Formula & Symmetry & Case & Method & Remark & Result & experiment \\
\hline
1T-germanium disulfide & - & - & HSE06+D3 & - & volume 20 Å³/atom & GeS2 (I-42d): volume 22.88 Å³/atom (diffraction) \\
AlHf3 & Pmmn & - & MACE-MPA-0 (machine-learned potential) & - & polycrystalline shear modulus in the Voigt-Reuss-Hill approximation 47.50 GPa; Young's modulus E in the Hill approximation 125.0 GPa; largest normal-mode wavenumber at the simulation cell's Brillouin-zone center 202.8 1/cm; νH 0.316; longitudinal sound velocity vl (polycrystalline) 3.920 km/s; transverse elastic wave velocity in the polycrystal 2.033 km/s & - \\
Zn2Ni2SrBaSi2Ge2 & P2 & 2/2 superlattice & r2SCAN meta-GGA & - & avg. distance from Ge to its 5 NNs 2.554 Å; avg. distance from Si to its 5 NNs 2.474 Å & - \\
GaAlN2 & P3m1 & 2/2 superlattice & r2SCAN meta-GGA & - & mh* (harmonic average over directions) 0.657 mₑ; polycrystalline shear modulus in the Voigt-Reuss-Hill approximation 122.5 GPa; Young's modulus E in the Hill approximation 306.2 GPa; νH 0.250; empirical Vickers hardness estimate 18.49 GPa; longitudinal sound velocity vl (polycrystalline) 8.802 km/s & - \\
GeHfO3 & R3m & - & DFT-LDA & - & theoretical band gap Eg 3.5 eV & - \\
SnPbO2 & Pm & 1 + 1 superlattice & rev-vdW-DF2 & - & CBM effective mass 0.30 mₑ & - \\
Pb2SeS & P4/nmm & 2 + 2 superlattice & r2SCAN meta-GGA & - & volume 28 Å³/atom & - \\
BaSrMgZnSi2 & Pmm2 & 1 + 1 superlattice & MN15-L & - & reflectance R at λ = 589 nm 50.58 %; absorption index k at 589 nm 2.731; refractive index at 193 nm 0.791; absorption index k at 193 nm 1.772 & - \\
TaNbN2 & Pmma & 3 + 3 superlattice & HSE06 hybrid DFT & - & volume 10 Å³/atom & - \\
La2CoNi & P-3m1 & 1 + 1 superlattice & WC & - & electronic density of states near the Fermi level (within about 0.4 eV) 0.801 states/eV per atom & - \\
Ta2Pd & I4/mcm & - & r2SCAN meta-GGA & - & electronic density of states near the Fermi level (within about 0.4 eV) 0.803 states/eV per atom & - \\
HgCdNd2 & P4/mmm & 1/1 superlattice & HSE06 hybrid DFT & doubtful: the cells may be in different spin or electronic states, so their differences needn't come from the stated change & magnetic moment per atom 1.9 μB per atom & - \\